Sn2Zn3Ru2 (No. 62) | r2SCAN+rVV10 | V/N: 16 Å³/atom; vs measured: volume 16.77 Å³/atom (293 K, diffraction)
RbFeMo2O8 (P-3m1) | r2SCAN+U | V/N: 18 Å³/atom
wolframite-type indium orthoniobate | Boltzmann equation in r2SCAN | coherence fraction κ_C/(κ_P + κ_C) at 300 K from r2SCAN BTE calculations: 3.95 % | max/min LTC anisotropy at 300 K (DFT-r2SCAN + BTE): 1.81 | κ_lat along the lowest-conductivity axis (T = 300 K, r²SCAN): 6.83 W m⁻¹ K⁻¹ | mean phonon Γ/ω at 300 K (r2SCAN BTE): 1.73 % | κ_l,avg (300 K, phonon BTE, r2SCAN): 9.77 W m⁻¹ K⁻¹
Ga3PdSc3 (No. 63) | r²SCAN | compression modulus: 96 GPa
Re2NdGe2 (No. 12) | GGA-PBEsol | bulk resistivity at room temperature: 76 uOhm cm
SnZnY (10-14) surface (No. 194) | r2SCAN+rVV10 | WF: 4.2 eV
GeS (germanium(II) sulfide) (No. 63) | r2SCAN+rVV10 | elastic shear modulus: 20 GPa | elastic modulus: 49 GPa
InNi2SbO6 (No. 146) | r2SCAN+U | ρ: 6.73 g/cm^3 | energy above the convex hull of competing phases: 3 meV atom⁻¹
Al3Fe14Dy2 (01-12) surface (No. 166) | r²SCAN | surface energy per unit area: 1.9 J m⁻²
Sn3ZnBa (No. 107) | r²SCAN | compression modulus: 46 GPa
ZrSnTe (I4/mmm) | r2SCAN+rVV10, with independent particles | 365 nm k value of the film: 1.95 | film refractive index at 365 nm: 3.17
ZnHf2 (No. 139) | r2SCAN+rVV10 | second-highest principal plasma energy divided by the highest: 1 | flat-surface solar absorptance: 47 % | luminous transmittance in daylight (10 nm film): 20 % | −ε_1/ε_2 at 633 nm: 0.00 | power reflection coefficient at 633 nm: 50 % | polarization-dependent reflectance difference (633 nm): 3 points